## ZrNi6Si6 [P6/mmm], uniaxial strain ε = +1.5% along [0001]
PET-OMat-S (machine-learned potential) results
mean atomic volume: 12.4 Å^3/atom

## SbB2As3 [Cmc2_1], under 16 GPa pressure
r²SCAN results
mean atomic volume: 15.9 Å^3/atom

## MoPtNiAl3 [Amm2], -1.2% uniaxial strain along [100]
PBEsol results
mean atomic volume: 13.7 Å^3/atom

## MnNbP2 [P-3m1]
PET-OMat-S (machine-learned potential) results
mean atomic volume: 14.7 Å^3/atom

## 1T-platinum diselenide
LDA results
mean atomic volume: 19.2 Å^3/atom
experiment: volume 20.18 Å³/atom (diffraction)

## LiTl3Ga3Bi [P4mm]
PBEsol results
mean atomic volume: 23.5 Å^3/atom

## PtCuAsS2 [Cmc2_1], uniaxial strain ε = -2.4% along [010]
PET-MAD-S 1.6 (machine-learned potential) results
mean atomic volume: 17.5 Å^3/atom
experiment: unstrained PtCuAsS2 (Cmc21): volume 17.45 Å³/atom (diffraction)

## lanthanum yttrium oxide [P-3m1], (0001)-plane biaxial strain: -1.6%
LDA results
mean atomic volume: 14.0 Å^3/atom

## ordered Si0.5Sn0.5 [Cm], (001)-plane biaxial strain: -1.5%
GFN1-xTB (tight binding) results
mean atomic volume: 26.1 Å^3/atom

## bismuth tellurobromide [Pnma]
rVV10 results
mean atomic volume: 34.3 Å^3/atom

## Cd7SSe2Te4 [Cm]
SevenNet-0 (machine-learned potential) results
mean atomic volume: 32.9 Å^3/atom

## Li2AuAs [Fm-3m]
r2SCAN+D3(BJ) results
mean atomic volume: 14.6 Å^3/atom

## Ti3NbN4 [I4/mmm], (110)-plane biaxial strain: -0.5%
CHGNet 0.3.0 (machine-learned potential) results
mean atomic volume: 9.9 Å^3/atom

## ordered InTe0.125S0.125Se0.75 [Cm], (100)-plane biaxial strain: +0.8%
PET-MAD-S 1.6+D3(BJ) (machine-learned potential) results
mean atomic volume: 29.9 Å^3/atom

## PdNi7Ge4Si4 [Pm]
PBE results
mean atomic volume: 13.3 Å^3/atom

## SnHgSeTe [Pmm2], uniaxial strain ε = +4.5% along [010]
PBE+SOC results
mean atomic volume: 30.4 Å^3/atom

## monoclinic InGaO3 [C2/m]
MACE-MPA-0 (machine-learned potential) results
mean atomic volume: 12.9 Å^3/atom
experiment: InGaO3 (P63/mmc): volume 11.42 Å³/atom (diffraction)

## MgZnTe2 [P3m1]
WC results
mean atomic volume: 30.6 Å^3/atom

## LiC [Immm], (001)-plane biaxial strain: +1.5%
PBE+D3(BJ) results
mean atomic volume: 11.5 Å^3/atom
experiment: unstrained LiC (Immm): volume 11.99 Å³/atom (diffraction)

## CoPdNi6 [P4/mmm]
PET-OMat-S (machine-learned potential) results
mean atomic volume: 11.4 Å^3/atom

## PtNi5Al2 [R-3m]
PBE results
mean atomic volume: 12.1 Å^3/atom

## ordered TiW0.5Mo0.5Si2 [Pm], (001)-plane biaxial strain: +1%
PBE results
mean atomic volume: 14.8 Å^3/atom

## LuPb2TaO6 [P4/mmm]
r²SCAN results
mean atomic volume: 14.3 Å^3/atom

## HfSi3O8 [P2/m]
MACE-MPA-0 (machine-learned potential) results
mean atomic volume: 9.1 Å^3/atom

## Ag3PbP7 [P2_1/m]
PBEsol results
mean atomic volume: 20.1 Å^3/atom

## CdGeS2 [I4/mcm]
PBE results
mean atomic volume: 30.4 Å^3/atom

## Ag5PS4Cl2 [Amm2]
LAK results
mean atomic volume: 23.1 Å^3/atom
experiment: volume 21.53 Å³/atom (diffraction)

## Pt3GeSi [Cmcm], (001)-plane biaxial strain: -2%
PBE results
mean atomic volume: 15.6 Å^3/atom

## Hf2Ti2VN5 [I4/mmm], (001)-plane biaxial strain: -1%
MACE-MPA-0 (machine-learned potential) results
mean atomic volume: 10.3 Å^3/atom

## AlNb2AsS4 [P-3m1]
PBE results
mean atomic volume: 18.8 Å^3/atom

## BaHg [Pm-3m], (001)-plane biaxial strain: -1%
optB86b-vdW results
mean atomic volume: 34.3 Å^3/atom

## 3R-MoSSe
vdW-DF-C09 results
mean atomic volume: 18.6 Å^3/atom